| Formula | Symmetry | Method | Result | measured |
|---|---|---|---|---|
| Ga2Ti6C | No. 123 | DFT-r2SCAN | volume 15.2 Å³ per atom | - |
| PuMnPbO5 | No. 15 | r²SCAN+U shifted to the HSE06 gap | refractive index at long wavelengths 2.52; electronic permittivity 6.35; refractive index at 589 nm 3.08; birefringence at long wavelengths 0.288; birefringence at 589 nm 0.823; onset of direct absorption at 1 per μm 1.72 eV | - |
| Zn2P2O7 (zinc pyrophosphate) | No. 5 | DFT-r2SCAN | electron density of states mass 0.53 m_e; effective density of conduction states at 300 K 9.8e+18 per cm³; distance to the next conduction band 3.07 eV; hole mass 3.9 m_e; hole density of states mass 8.0 m_e; effective density of valence states at 300 K 5.7e+20 per cm³ | - |
| CaIr3Si2 | Imma | DFT-r2SCAN | wavelength (dip in reflectance) 560 nm; reflectance (dip in reflectance) 37 % | - |
| C12H10Li2O6 | No. 15 | r²SCAN+rVV10 | energy of formation -0.66 eV per atom | - |
| CsMnS3C3N3 | No. 14 | DFT-r2SCAN | energy above hull 175 meV/atom; cohesive energy 4.82 eV/atom; density 2.42 g/cm³ | - |
| Mo2OCl8 | C2/m | r²SCAN+U+rVV10 | volume 25.7 Å³ per atom | Mo2OCl8 (P2/c): volume 24.98 Å³/atom (diffraction) |
| LuAlB4 | Cmmm | DFT-r2SCAN | width of hyperbolic range 0.00 eV; mean interband ε2 from 800 to 2500 nm 27 | - |